Q: What does SevenNet-l3i5 (machine-learned potential) give for substitutional boron on the carbon site (BC) (site 1 of 2) in trigonal Mo2C in P-31m (site fraction 1/9)?
A: The substitutional energy is -0.4 eV.

Q: What does PBEsol give for orthorhombic ZnMgSrBaN in Pmmm?
A: The a-axis lattice constant is 4.127 Å, the lattice parameter b is 5.454 Å, the unit cell dimension c is 16.63 Å, the D_calc is 4.373 g/cm^3, the average nearest-neighbor distance is 2.606 Å and the Zn–neighbour distance averaged over the 8 closest atoms is 3.438 Å.

Task: estimate the PBEsol result for substitutional iron on the tantalum site (FeTa) in trigonal TaHf2S4Se2 in P3m1 (site fraction 1/4).
Answer: DOS within ~0.4 eV of EF 0.234 states/eV per atom

Q: What does rVV10 give for monoclinic Bi2NiF8 in C2/m (remark: not the ground state; doubtful)?
A: The CBM effective mass is 7.36 m_0.

Task: estimate the PBEsol result for rhombohedral ScBi3O6 in R-3.
Answer: formation energy -1.8 eV/atom

Q: What does r2SCAN give for the (10-11) surface of Ni2AuSn4 in R-3m (7.2 Å film)?
A: The DOS within ~0.2 eV of EF is 0.402 states/eV per atom.

Task: estimate the HSE06 result for AgGaS2 in Pna21.
Answer: calculated minimum direct band gap 2.370 eV
Measurements on AgGaS2 (Pna21) find a band gap of 2.7 eV (nanostructure, 295 K, optical absorption).

Task: estimate the PBEsol result for Pb4SnTe5 in I4/mmm.
Answer: calculated minimum direct band gap 0.404 eV
As measured, Pb0.8Sn0.2Te (alloy, Fm-3m) has a band gap of 0.21 eV (300 K, p-type, near-surface region, from extrapolation of capacitance curve, electrolyte capacitance-voltage).